Simulation summary

formula	symmetry	case	theory	computed bandgap energy [eV]	expt.
NbNO	I41md	-	HSE06@PBE	2.4	NbNO (P21/c): band gap = 2.1 eV (film)
rhombohedral GeSe	R3m	-	HSE06@PBE	0.6	GeSe (orthorhombic, Pnma): band gap = 1.1 eV (indirect)
t-ZrO₂	-	(100)-oriented surface, t_film = 9.0 Å	HSE06 hybrid DFT	4.5	bulk ZrO2 (tetragonal, P42/nmc): band gap = 5.8 eV
MoReS2Se2	Cm	-	DFT-LDA	0.0	-